FeSb3 in Im-3 by revPBE => net moment 0.25 μB per atom
CaCo₃Mn₄O₁₂ in Im-3 by DFT (r2SCAN) => net moment 1.05 μB per atom
SrTi₂ZrO₆ in P4/mmm by DFT-PBEsol => density of states within about 0.2 eV of the Fermi level 0.506 states/eV per atom
rutile RuO₂, under 6 GPa pressure by DFT (LDA) => volume 9.9 Å³ per atom [lab value: RuO2 (P42/mnm) at ambient pressure: volume = 10.46 Å³/atom (diffraction)]
theta-TaN by DFT-PBE (remark: without LO-TO splitting) => top optical phonon 531 cm⁻¹
Ta₂O₅ in Cmmm by WC (remark: doubtful: it includes the strain energy of another functional's geometry) => energy of formation -2.85 eV per atom [lab value: Ta2O5 (β): formation enthalpy = -489 kcal/mol, or -3.029 eV/atom (powder, 298.15 K, combustion bomb calorimetry)]
Rb₂K₂Se₃S₃ in Cm by DFT-PBE => hole mass (harmonic mean over directions) 2.368 m_e, shear modulus (Hill average) 7.46 GPa, Young's modulus (Hill average) 18.81 GPa, Poisson's ratio (Hill average) 0.261, longitudinal speed of sound in a polycrystal 2.773 km/s
Li₇Ge₂ in Cmmm by PET-OMAD-S (machine-learned potential) => shear modulus (Hill average) 24.36 GPa, Young's modulus (Hill average) 58.08 GPa, Poisson's ratio (Hill average) 0.192, longitudinal speed of sound in a polycrystal 5.135 km/s, transverse speed of sound in a polycrystal 3.170 km/s, elastic Debye temperature 424.4 K
SnGeO4 in P321 by MACE-MPA-0 (machine-learned potential) => volume 21.2 Å³ per atom
anti-litharge CuI by optB88-vdW => volume 26.9 Å³ per atom [lab value: CuI (F-43m): volume = 27.74 Å³/atom (diffraction)]
Pb₂SiGe₃ in P3m1, lattice fixed to that of Sn₂SiGe₃ by DFT (LDA) => density of states within about 0.2 eV of the Fermi level 0.111 states/eV per atom
VTa₂NbN₄ in P3m1, under 1.5 GPa pressure by r2SCAN+rVV10 => density of states within about 0.2 eV of the Fermi level 0.307 states/eV per atom
MoRu in P-6m2, +2.4% biaxial strain in the (0001) plane by DFT-PBEsol => lattice constant a 2.805 Å, lattice constant c 4.332 Å, density 11.09 g/cm³, mean distance to the nearest neighbour 2.705 Å, shortest distance from Ru to its first shell of neighbours 2.705 Å, longest distance from Ru to its first shell of neighbours 2.805 Å
Y₂CdSe₄ in P3m1 by DFT-PBEsol => mean electron mass 0.77 electron masses
B₅P₃As₂ in R3m, biaxially strained by +3% in the (0001) plane by GFN1-xTB (tight binding) => mean electron mass 0.46 electron masses
ferroelectric orthorhombic HfO₂ by DFT-PBE => lowest optical phonon at the zone centre (negative if imaginary) 116.5 cm⁻¹, mean electronic relative permittivity 4.993 [lab value: HfO2 (phase not stated): electronic permittivity = 4 (refractive index squared)]
PbSnO₂ in Pma2, biaxially strained by +2% in the (001) plane by DFT (LDA) => hole mass (harmonic mean over directions) 1.167 m_e, energy relative to the unstrained cell 5.110 meV/atom, mean in-plane stress, positive in tension 2.207 GPa
NaTlZn₂F₆ in Pmm2, under 5 GPa pressure by DFT-PBE => volume 13.3 Å³ per atom
MnAuCoNi5 in Pmmm by SevenNet-0 (machine-learned potential) => lowest optical phonon at the zone centre (negative if imaginary) 81.96 cm⁻¹
thortveitite-type Cd₂As₂O₇ by DFT-PBEsol => density 5.354 g/cm³, mean distance to the nearest neighbour 1.789 Å, lattice constant a 6.970 Å, lattice constant b 9.060 Å, lattice constant c 4.882 Å, β of the conventional cell 101.7 ° [lab value: a = 6.945, b = 9.037, c = 4.853 Å (X-ray diffraction, on the paper's own axes)]
HfGe in Fm-3m by optB86b-vdW => bulk modulus 121 GPa
GaAlPAs in Pmm2, -0.5% biaxial strain in the (001) plane by HSE03 => theoretical smallest direct gap 1.974 eV
GaIn₂ in P-3m1 by DFT (r2SCAN) => volume 23.6 Å³ per atom
InSbSTe₂, nanosheet, lattice fixed to that of BiSbSTe₂ by SevenNet-l3i5+D3(BJ) (machine-learned potential) (remark: without LO-TO splitting) => top optical phonon 246 cm⁻¹
InAlN₂ in P3m1 by DFT-PBEsol => lattice constant a 3.304 Å, lattice constant c 5.442 Å, density 5.481 g/cm³, mean distance to the nearest neighbour 1.953 Å, shortest distance from In to its first shell of neighbours 2.091 Å, longest distance from In to its first shell of neighbours 2.172 Å
ZnS in F-43m, lattice fixed to that of ZnSe by PBE+D3(BJ) => shear modulus (Hill average) 30.00 GPa, Young's modulus (Hill average) 70.28 GPa, elastic constant C11 63.67 GPa, elastic constant C12 21.62 GPa, elastic constant C44 38.07 GPa [lab value: unstrained ZnS (cubic, F-43m): C11 = 107.9 GPa (single crystal, 298 K); unstrained ZnS (sphalerite, F-43m): shear modulus = 31.5 GPa (298 K), C12 = 65 GPa (single crystal, 298 K), C44 = 46.13 GPa (298 K); unstrained ZnS (zinc blende, F-43m): Young's modulus = 74.5 GPa]
PbZnTe₂, nanosheet, biaxial strain ε_∥ = -0.5% by PET-MAD-S 1.6 (machine-learned potential) (remark: without LO-TO splitting) => top optical phonon 212 cm⁻¹
In₂GaScN₄ in Pm by DFT (LDA) => theoretical smallest direct gap 0.971 eV
Rb₄TiPtCl₁₂ in P-3m1 by DFT-PBEsol => density 3.452 g/cm³, mean distance to the nearest neighbour 2.573 Å, lattice constant a 6.885 Å, lattice constant c 11.84 Å, mean distance from the Cl site to its first shell of neighbours 2.331 Å
TaHfCN in Pmm2 by MACE-MPA-0 (machine-learned potential) => energy of formation -0.77 eV per atom
wurtzite CuCl by DFT-PBEsol => theoretical smallest direct gap 0.593 eV [lab value: CuCl (F-43m): band gap = 3.4 eV (0 K)]
Au4PbBi in F-43m, +1.6% biaxial strain in the (001) plane, other dimensions held by MACE-MPA-0 (machine-learned potential) => energy relative to the unstrained cell 5.762 meV/atom, mean in-plane stress, positive in tension 2.483 GPa